First-principles data

PBEsol gives tetragonal NbMoO₅ (niobium molybdenum oxide) (I4mm, no. 107) a volume of 18.1 Å³/atom.

PBEsol gives A-type yttrium sesquioxide (P3̄m1, no. 164) (biaxial ε_∥ = +2%, (101̄0) plane) a theoretical band gap of 4.13 eV. When unstrained Y2O3 (bixbyite, Ia-3) is measured, the band gap is 5.5 eV.

GW (G0W0 from PBE) predicts that cubic perovskite calcium zirconium trioxide (initialized in Pm-3m symmetry) has a theoretical band gap of 4.76 eV.

r2SCAN gives In2Ga2AsSb3 (Pmm2) a formation energy of -0.25 eV/atom.

PBEsol gives orthorhombic Ir₅Ni₃Ge₄ (iridium nickel germanide) (Pmm2, no. 25) a volume of 13.4 Å³/atom.

SCAN predicts that tetragonal PbTiO3 (P4mm) (+1% biaxial strain in the (001) plane) (remark: doubtful: it relaxed to a cell whose proportions differ from the given one's by over 8%) has a mean in-plane stress, positive in tension of 0.405 GPa.

PBE gives rhombohedral In₂Al₃Sb₅ (indium aluminum antimonide) (R3m, no. 160) a formation energy of -0.14 eV/atom.

r2SCAN predicts that NaNiOF2 (P-1) has a largest spin moment on one atom of 1.960 μB.

PET-OMat-S+D3(BJ) (machine-learned potential) gives rhombohedral InAlSn₂O₆ (indium aluminum tin oxide) (R3, no. 146) (biaxial ε_∥ = -0.5%, (0001) plane) an energy relative to the unstrained cell of 0.532 meV/atom and a mean in-plane stress, positive in tension of -1.456 GPa.

PET-OMat-S (machine-learned potential) gives monoclinic PtCu₂NiSi₄ (platinum copper nickel silicide) (Pm, no. 6) a lowest optical phonon at the zone centre (negative if imaginary) of 84.35 cm⁻¹.

GLLB-SC gives Mg3Al2N4 (C2/c) (-2.25% biaxial strain in the (010) plane, other dimensions held) a theoretical band gap of 5.30 eV.

PBEsol predicts that rhombohedral FePdSi₄ (iron palladium silicide) (R3̄m, no. 166) (biaxial ε_∥ = -2.25%, (0001) plane) has a volume of 13.7 Å³/atom.